Simulation summary

* Cd2Hg4Se3S3 [P1, no. 1]: DFT (r2SCAN) V/N 27.6 A^3/atom
* ordered KInAs0.25P0.75 [P1, no. 1]: DFT (r2SCAN) V/N 29.7 A^3/atom
* TbRh2Ge2 [I4/mmm, no. 139]: DFT (r2SCAN) V/N 17.5 A^3/atom; vs experiment: volume 17.43 Å³/atom (diffraction)
* ZnSnAsSb [Cc]: PET-OMAD-S (machine-learned potential) V/N 27.8 A^3/atom
* PtCo3 [Fmmm, no. 69]: EAM (force field) V/N 11.9 A^3/atom
* Ta4NbMo2 [Cmmm, no. 65]: hybrid DFT (HSE06) V/N 17.7 A^3/atom
* SrLa2CuAg5 [Amm2, no. 38]: DFT (r2SCAN) V/N 24.7 A^3/atom
* BaZrO3 [R-3]: hybrid DFT (HSE06) V/N 16.3 A^3/atom; vs experiment: BaZrO3 (Pm-3m): volume 14.73 Å³/atom (diffraction)